Calculated properties

The (111) surface of SrS3 (P-421m) was studied in r2SCAN, where its surface energy equals 0.4 J/m².
Within r2SCAN, the (11-20) surface of Zr6FeTe2 (P-62m) is found to have a surface energy of 1.3 J/m².
Within the study of a defect (r2SCAN, against HSE06's band edges), a Ni interstitial defect in SnS₂ (Fd-3m, No. 227) is found to have a defect's formation energy in mid-gap, under the growth that favours it of -0.36 eV and an interstitial's formation energy in mid-gap, from its element of -0.86 eV.
Zr₃Ta₂Ga₃ (P6₃/mcm, No. 193) was studied in r2SCAN+rVV10, where its magnetic moment equals 0.0 μB per atom.
Within r2SCAN+rVV10, the BiAu₃(NO₂)₄(NO₃)₁₆(100) surface (P-1, No. 2) is found to have a surface energy of 0.3 J/m².
ZrTa₂Se₆ (C2/m, No. 12) was studied in r2SCAN+D4, where its bulk modulus equals 36 GPa.
Within r2SCAN+rVV10, B2 HfRu (Pm-3m, No. 221) is found to have a shear modulus of 112 GPa and a Young's modulus of 286 GPa.
The (11-3) surface of Ag2PbSe3 (Cc) was studied in r2SCAN+rVV10, where its surface energy equals 0.4 J/m².
Zr incorporated on the As sublattice in beta′-As₂Te₃ was studied in a hydrogen-like model (on r2SCAN+rVV10's band mass) (remark: a hydrogen-like estimate), where its defect's deepest level by HSE06, from the nearer band edge equals 0.00 eV and its Zr's donor level below the conduction-band bottom, by HSE06 equals 0.00 eV.
Within the study of a defect (r2SCAN+rVV10, against HSE06's band edges, with one trapped carrier's self-interaction removed), Tl incorporated on the Cd sublattice in Cd₂ZnTe₃ (Cc, No. 9) is found to have a defect's formation energy in mid-gap, under the growth that favours it of 0.67 eV and a defect's formation energy in mid-gap on its cheapest site, under the growth that favours it of 0.67 eV.
Y₃GaN (Pm-3m, No. 221) was studied in PBEsol, where its shear modulus equals 71 GPa and its Young's modulus equals 171 GPa.
Lu24Cu7VO48 (P1) was studied in r2SCAN+U, where its shear modulus equals 73 GPa and its Young's modulus equals 191 GPa.
Cu incorporated on the Mg sublattice in ordered Mg₀.₄Cd₀.₂Zn₀.₄Te (I-4m2, No. 119) was studied in r2SCAN+rVV10, against HSE06's band edges, where its defect's acceptor level, above the valence-band top equals 0.79 eV and its defect's deepest level, from the nearer band edge equals 0.79 eV.
LiBa₃Mg (Cmcm, No. 63) was studied in PBEsol, where its shear modulus equals 8 GPa and its Young's modulus equals 19 GPa.
ZnSnSb₂ (I-42d, No. 122) was studied in r2SCAN+rVV10, where its computed least direct gap equals 0.22 eV. As measured, ZnSnSb2 (I-42d) has a band gap of 0.4 eV.
the La₃Ni₂O₇(100) surface (Cmcm, No. 63) was studied in r2SCAN, where its adsorption energy of H2O by r2SCAN equals -0.92 eV, its adsorption energy of NH3 by r2SCAN equals -0.65 eV and its adsorption energy of H2O less that of NH3 by r2SCAN equals -0.265 eV.